Simulation summary

| Crystal | Symmetry | Case | Method | Remark | Result | measured |
|---|---|---|---|---|---|---|
| ZrHfSe2Te2 | P2/m | - | optB86b-vdW | - | atomic volume 28 Å^3/atom | - |
| InB4N2As3 | R3m | - | vdW-DF-cx | - | theoretical VBM–CBM gap 0.0 eV | - |
| ScRhAu2 | P4/mmm | -3% uniaxial strain along [110] | PET-MAD-S 1.6 (machine-learned potential) | without LO-TO splitting | maximum zone-center phonon frequency (no LO-TO splitting) 222 cm⁻¹ | - |
| AgAlTe2 | P4_2/m | - | TPSS | - | hole eff. mass (directional harmonic avg.) 0.732 m0 | - |
| NbPt | Pmma | - | OFR2 | - | E_form -0.7 eV atom⁻¹ | - |
| V3Ag4 | P6/mmm | at the lattice parameters of V3Pd4 | HISS | - | electronic DOS in a window of about ±0.2 eV centered on the Fermi energy 0.393 states/eV per atom | - |
| NiPd3Zn4As4 | P-43m | - | PBEsol+DMFT | - | largest long-lived d-shell local moment in the paramagnetic state 0.042 μB; largest instantaneous d-shell moment m_inst 0.958 μB; quasiparticle mass renormalisation 1.045 | - |
| RhCuAl | P-3m1 | - | WC | - | electronic DOS in a window of about ±0.2 eV centered on the Fermi energy 0.491 states/eV per atom | - |
| ZrTe | P-6m2 | +0.75% uniaxial strain along [11-20] | OFR2 | - | atomic volume 24 Å^3/atom | unstrained ZrTe (P-6m2): volume 23.63 Å³/atom (diffraction) |
| AuNi2In | I-4m2 | - | HSE06 hybrid DFT | - | atomic volume 14 Å^3/atom | - |
| LiCa2NTe | P4/mmm | - | PET-OMAD-S (machine-learned potential) | without LO-TO splitting | maximum zone-center phonon frequency (no LO-TO splitting) 405 cm⁻¹ | - |
| GeSiS2Se2 | C2 | - | SCAN+rVV10 | - | electron band mass 0.63 m0 | - |